Simulation summary

Q: What does LDA give for ZB indium(III) phosphide (biaxial ε∥ = -0.5%, (001) plane)?
A: The calculated band gap is 0.6 eV.
In experiments on unstrained InP (zincblende, F-43m), the band gap is 1.34 eV (300 K, direct).

Q: What does GW (G0W0@PBE) give for AlBN2 (#156) (-2.25% [1-100] uniaxial strain, lateral dimensions fixed)?
A: The calculated band gap is 5.4 eV.

Task: estimate the GW (G0W0@PBE) result for anatase titania.
Answer: calculated band gap 3.6 eV
As measured, it has a band gap of 3.2 eV (anatase, bulk).

Q: What does HSEsol give for zinc-blende ZnSe (F-43m)?
A: The calculated band gap is 2.4 eV.
In the lab, it shows a band gap of 2.58 eV (298 K, direct).

Task: estimate the r2SCAN result for titanium aluminide (#164) (2:2 superlattice).
Answer: calculated band gap 0.0 eV
In experiments on TiAl (phase not stated), the band gap is 0 eV (metallic, no gap).

Task: estimate the PBE0 result for rocksalt quicklime (under 5 GPa).
Answer: calculated band gap 6.4 eV
As measured, CaO (Fm-3m) at ambient pressure has a band gap of 6.9 eV (direct, optical).

Task: estimate the PBE result for zincblende cadmium telluride (under 3 GPa).
Answer: calculated band gap 0.8 eV
As measured, CdTe (zinc blende, F-43m) at ambient pressure has a band gap of 1.47 eV (298 K).

Q: What does AM05 give for B2 MgY (Pm-3m) (+2.4% uniaxial strain along [110])?
A: The calculated band gap is 0.0 eV.

Q: What does GW (G0W0@PBEsol) give for c-boron arsenide (biaxial ε∥ = -1.2%, (111) plane)?
A: The calculated band gap is 1.7 eV.
In experiments on unstrained BAs (cubic (zinc blende), F-43m), the band gap is 1.82 eV (single crystal, 300 K, UV-visible absorption).

Task: estimate the WC result for B2 ruthenium aluminide (+4.5% shear deformation between [110] and [001]).
Answer: calculated band gap 0.0 eV
Measurements on unstrained RuAl (Pm-3m) find a band gap of 0 eV (metallic, no gap).

Task: estimate the B3LYP result for B2NAs (#115) (under 6 GPa).
Answer: calculated band gap 1.5 eV

Q: What does HSE06 give for Ba3PbSe4 (Pm-3m)?
A: The calculated band gap is 2.1 eV.

Task: estimate the r2SCAN+rVV10 result for lithium gallium oxide (#141) (with the lattice vectors of LiInO2).
Answer: calculated band gap 2.6 eV
In the lab, unstrained LiGaO2 (Pna21) shows a band gap of 5.6 eV (powder, optical band gap).

Q: What does PBEsol give for TaMoN2 (#187) (with the lattice vectors of VMoN2)?
A: The calculated band gap is 0.0 eV.

Q: What does r2SCAN give for tetragonal PbTiO3 (P4mm) (+1% biaxial strain in the (001) plane)?
A: The calculated band gap is 2.0 eV.

Q: What does HSE06 give for InB3P4 (#215)?
A: The calculated band gap is 0.5 eV.

Task: estimate the GW (G0W0@LDA) result for rhombohedral BaTiO3 (R3m) (+1.5% biaxial strain in the (0001) plane, other dimensions held).
Answer: calculated band gap 4.2 eV
In the lab, unstrained BaTiO3 (P4mm) shows a band gap of 3.1 eV (powder, diffuse reflectance).

Q: What does RPBE give for NiTi2 (#164)?
A: The calculated band gap is 0.0 eV.

Q: What does GW (G0W0@PBE) give for Cd2ZnS3 (#156)?
A: The calculated band gap is 2.2 eV.

Task: estimate the RPBE result for SnZnS2 (P-4m2).
Answer: calculated band gap 0.5 eV

Task: estimate the r2SCAN result for Pt3Ga (I4/mcm).
Answer: calculated band gap 0.0 eV

Q: What does PBEsol+D3(BJ) give for brucite MgH2O2 (P-3m1) (at 3 GPa)?
A: The calculated band gap is 4.8 eV.

Task: estimate the PBEsol result for TiCrC2 (#166).
Answer: calculated band gap 0.0 eV

Q: What does SCAN give for RhIrAl2 (#123)?
A: The calculated band gap is 0.0 eV.

Q: What does HSE03 give for aluminium phosphide (#119)?
A: The calculated band gap is 2.1 eV.
Measurements on AlP (phase not stated) find a band gap of 2.45 eV (approximate).

Q: What does PBE give for Zr2Ni (#140) (under 3 GPa)?
A: The calculated band gap is 0.0 eV.
Experimentally, Zr2Ni (I4/mcm) at ambient pressure has a band gap of 0 eV (a metal, no gap).

Q: What does HSE06 give for ordered Cd0.5Mg0.5Se (#160)?
A: The calculated band gap is 2.3 eV.

Task: estimate the r2SCAN result for NbAlN2 (#156).
Answer: calculated band gap 0.0 eV

Q: What does PBE give for ordered Sn0.25Si0.75 (#42) (remark: doubtful: so small a gap may close between the k-points)?
A: The calculated band gap is 0.1 eV.

Task: estimate the HSE06@PBE result for half-Heusler HfPtGe (biaxial ε∥ = +2%, (110) plane).
Answer: calculated band gap 1.1 eV

Q: What does r2SCAN give for wurtzite zinc sulphide (#186) (biaxial ε∥ = -1%, (0001) plane)?
A: The calculated band gap is 2.8 eV.
Experimentally, unstrained ZnS (2H, P63mc) has a band gap of 3.91 eV (2 K, gap at Gamma).

Task: estimate the PBEsol result for Cu3SbSe4 (P-43m).
Answer: calculated band gap 0.0 eV
Measurements on Cu3SbSe4 (I-42m) find a band gap of 0.31 eV (298 K).